Calculated properties

## TiIrCdAl in #216
rVV10 results
remark: without LO-TO splitting
highest Γ-point phonon frequency: 253 cm^-1

## CrNi in #123
r2SCAN meta-GGA results
remark: without LO-TO splitting
highest Γ-point phonon frequency: 305 cm^-1

## Ca2SnSb2 in #71
r2SCAN meta-GGA results
remark: without LO-TO splitting
highest Γ-point phonon frequency: 189 cm^-1

## La2AlGe in Amm2
HSE06 hybrid DFT results
remark: without LO-TO splitting
highest Γ-point phonon frequency: 275 cm^-1

## Mg6ZnO7 in #166, 8 GPa
GGA-PBEsol results
remark: without LO-TO splitting
highest Γ-point phonon frequency: 715 cm^-1

## Ti2WB2 in #127
PET-MAD-S 1.6 (machine-learned potential) results
remark: without LO-TO splitting
highest Γ-point phonon frequency: 627 cm^-1

## ordered Sn0.6Ge0.4Te2 in #164
rVV10 results
remark: without LO-TO splitting
highest Γ-point phonon frequency: 133 cm^-1

## Mg2LaHgP3 in #194, uniaxial strain ε = +1.2% along [11-20]
r2SCAN meta-GGA results
remark: without LO-TO splitting
highest Γ-point phonon frequency: 380 cm^-1

## Sc2CF2 in #164
GGA-PBEsol results
remark: without LO-TO splitting
highest Γ-point phonon frequency: 666 cm^-1

## AuIn2 in #225, under uniaxial strain of +1.6% in the [111] direction, other dimensions fixed
r2SCAN meta-GGA results
remark: without LO-TO splitting
highest Γ-point phonon frequency: 114 cm^-1

## Ca3Al4Zn2 in #189
GGA-PBEsol results
remark: without LO-TO splitting
highest Γ-point phonon frequency: 308 cm^-1

## AlN in #216, under +2.4% shear between [001] and [110]
r2SCAN meta-GGA results
remark: without LO-TO splitting
highest Γ-point phonon frequency: 673 cm^-1
observed: AlN (F-43m): highest zone-centre phonon = 646 cm⁻¹ (film, infrared spectroscopic ellipsometry)

## InSiCN in #156
DFT-LDA results
remark: without LO-TO splitting
highest Γ-point phonon frequency: 819 cm^-1

## Mo2WRu3Ni6 in #12, (001) in-plane biaxial strain of -1.2%
GGA-PBEsol results
remark: without LO-TO splitting
highest Γ-point phonon frequency: 272 cm^-1

## ZrTiSi in #139
r2SCAN meta-GGA results
remark: without LO-TO splitting
highest Γ-point phonon frequency: 339 cm^-1

## Cu2ZnIn2Se5 in #8
r2SCAN meta-GGA results
remark: without LO-TO splitting
highest Γ-point phonon frequency: 232 cm^-1